In the lab, AuSrSb (P63/mmc) shows a volume of 27.40 Å³/atom (diffraction). Calculations on AuSrSb (P6̄m2, #187) with HISS yield a cell volume per atom of 28.3 Å³/atom.
Calculations on AlNi₂ (Fd3̄m, #227) with r2SCAN meta-GGA yield an electronic density of states near the Fermi level (within about 0.2 eV) of 1.047 states/eV per atom.
Calculations on BSeCl (Amm2) with HSE06+D3 yield a computed direct band gap of 2.921 eV.
Calculations on Mg₂Sr₃BaSb₂As₂ (Cm, #8) with DFT (PBEsol) yield a cell volume per atom of 31.6 Å³/atom.
Calculations on PtZr₂HfS₈ (C2/m, #12) with DFT (PBEsol) (remark: doubtful: the gap is so narrow that the bands may be inverted) yield an effective mass of electrons of 0.41 m₀.
With r2SCAN+D3(BJ), we obtain for ReTaS₃Te (P3m1, #156) a cell volume per atom of 19.7 Å³/atom.
With HISS, we obtain for SnHfO₄ (C2/m, #12) a computed electronic band gap of 5.57 eV.
Calculations on BaSrO₂ (I4₁/amd, #141) with DFT (PBEsol) yield a cell volume per atom of 18.8 Å³/atom.
With DFT (PBEsol), we obtain for FeAuO₂ (R3̄m, #166) (remark: doubtful: it relaxed to a cell whose proportions differ from the given one's by over 8%) a magnetic moment of 0.26 Bohr magnetons per atom.
Calculations on RbAu2AsSe4 (I222) (at 1.5 GPa) with HSE06 hybrid DFT yield a computed electronic band gap of 1.28 eV.
Calculations on Al₂GaSc₂N₅ (R3m, #160) with r2SCAN meta-GGA (remark: doubtful) yield a lattice thermal conductivity at 300 K, averaged over x, y and z of 9.239 W/m·K, a c-axis component of the lattice thermal conductivity tensor at 300 K of 6.006 W/m·K and an average κL at 300 K (isotopically pure) of 9.262 W/m·K.
Calculations on AlGaMgSeS₂Te (P1, #1) (-1.6% biaxial strain parallel to (001)) with SOGGA yield a computed electronic band gap of 1.92 eV.